r2SCAN meta-GGA gives Cs4SSe (P4/mmm) a ρ of 3.721 g/cm^3, a nearest-neighbor distance averaged over all atoms of 3.576 Å, a unit-cell parameter a of 5.869 Å, a c-axis lattice parameter of 8.327 Å and a mean distance between the cesium site and the 10 closest atoms of 3.932 Å.

r2SCAN meta-GGA predicts that Ta5MoN6 (P-6) has a mean atomic volume of 11.3 Å³/atom.

GGA-PBEsol predicts that Li4CuNCl2 (Immm) (remark: without LO-TO splitting) has an ω_max(Γ) of 816 cm-1.

GGA-PBEsol gives Ag3VSe4 (P-43m) (remark: doubtful) a mean electronic dielectric constant ε_∞ of 7.112, an average lattice thermal conductivity at 300 K of 2.054 W/(m·K), an orientation-averaged phonon thermal conductivity at 300 K for isotopically pure material of 2.061 W/(m·K) and a static refractive index n(0) averaged over directions of 2.667.

GGA-PBEsol predicts that wurtzite magnesium selenide has a lowest zone-center optical phonon frequency (negative if imaginary) of 53.87 cm-1, an average lattice thermal conductivity at 300 K of 16.05 W/(m·K), a κ_lat ⊥ c at 300 K of 15.08 W/(m·K), a lattice thermal conductivity κ_L along c at 300 K of 17.98 W/(m·K) and an orientation-averaged phonon thermal conductivity at 300 K for isotopically pure material of 17.11 W/(m·K).

HISS gives TaNb3Mo3Al (R3) a density of states within about 0.2 eV of the Fermi energy of 0.499 states/eV per atom.

HSE06 hybrid DFT predicts that ScGaZnO4 (R3m) has a computed minimum direct band gap of 4.213 eV.

r2SCAN meta-GGA gives Sb2O2Se (I4/mmm) (remark: doubtful: the gap is so narrow that the bands may be inverted) a reciprocal of the direction-averaged inverse hole effective mass of 0.466 m₀.

HSE12s gives kesterite-type copper zinc tin sulfide (+3% strain along [001], no Poisson relaxation) a computed band gap of 1.70 eV.

WC gives Sn4Ge7Si (P3m1) (remark: doubtful: it includes the strain energy of another functional's geometry) an enthalpy of formation of 0.10 eV/atom.

GGA-PBEsol gives AuCuInGaTe2Se2 (P1) an arithmetic mean of the Voigt and Reuss shear moduli of 20.69 GPa, an E_Hill of 55.48 GPa, a largest normal-mode wavenumber at the simulation cell's Brillouin-zone center of 227.8 cm-1, a ΔE_mix vs. I-4 AuCuInGaTe4 and I-4 AuCuInGaSe4 of 8.156 meV per atom, a ν_H of 0.341 and a longitudinal sound speed in the polycrystalline material of 3.584 km/s.

MACE-MPA-0 (machine-learned potential) gives Ba3TaN3 (Cmcm) a mean atomic volume of 23.5 Å³/atom.

PET-MAD-S 1.6 (machine-learned potential) predicts that Zr5Zn (P-62m) has an arithmetic mean of the Voigt and Reuss shear moduli of 27.03 GPa, an E_Hill of 73.17 GPa, a C11 of 114.8 GPa, a C12 of 71.93 GPa, a C13 of 57.72 GPa and a C33 of 145.5 GPa.

EAM (force field) gives Zr8CoNi3 (P422) a mean atomic volume of 17.9 Å³/atom.

MVS predicts that MnV2S6 (C2/m) has a magnetic moment of 0.48 μB per atom.

PET-OMat-S (machine-learned potential) gives rutile ruthenium oxide (-2.25% (001) biaxial strain, out-of-plane dimension fixed) an E(ε) − E(0) of 19.17 meV per atom and a mean in-plane normal stress in the tension-positive convention of -13.65 GPa.

r2SCAN meta-GGA predicts that CaY2P (R-3m) has an enthalpy of formation of -0.87 eV/atom.

r²SCAN+D3(BJ) predicts that Zn2AsI (I-42d) has a mean electronic dielectric constant ε_∞ of 7.013 and a static refractive index n(0) averaged over directions of 2.648.

GGA-PBEsol predicts that Al2O3 (aluminium oxide) (C2/m) (remark: without LO-TO splitting) has an ω_max(Γ) of 854 cm-1. When Al2O3 (corundum, R-3c) is measured, the highest zone-centre phonon is 751 cm⁻¹ (ceramic, Raman backscattering).

HSE06+D3(BJ) gives gamma-selenium(IV) oxide a lowest zone-center optical phonon frequency (negative if imaginary) of 28.20 cm-1.

r2SCAN meta-GGA gives SrMg2InSn (I4mm) a unit-cell parameter a of 4.708 Å, a c-axis lattice parameter of 12.60 Å, a ρ of 4.395 g/cm^3, a nearest-neighbor distance averaged over all atoms of 3.023 Å, a smallest first-neighbour distance of magnesium of 2.918 Å and a longest Mg bond length in the first coordination shell of 2.927 Å.

PET-OMat-S (machine-learned potential) predicts that HfCoNiSi3 (R3m) (pressurized to 8 GPa) has a lowest zone-center optical phonon frequency (negative if imaginary) of 115.0 cm-1.

r2SCAN meta-GGA predicts that Ni4CuAgAl6 (C2/m) (at the lattice parameters of Ti4CuAgAl6) (remark: without LO-TO splitting) has an ω_max(Γ) of 300 cm-1.

r2SCAN meta-GGA predicts that WZ indium(III) arsenide (+2% strain applied along the [11-20] axis) has a unit-cell parameter a of 4.308 Å, a c-axis lattice parameter of 7.060 Å, a ρ of 5.481 g/cm^3, a nearest-neighbor distance averaged over all atoms of 2.644 Å, a smallest first-neighbour distance of arsenic of 2.644 Å and a longest As bond length in the first coordination shell of 2.658 Å. When unstrained InAs (wurtzite, P63mc) is measured, a = 4.274 Å. When unstrained InAs (zincblende, F-43m) is measured, the density is 5.667 g/cm³.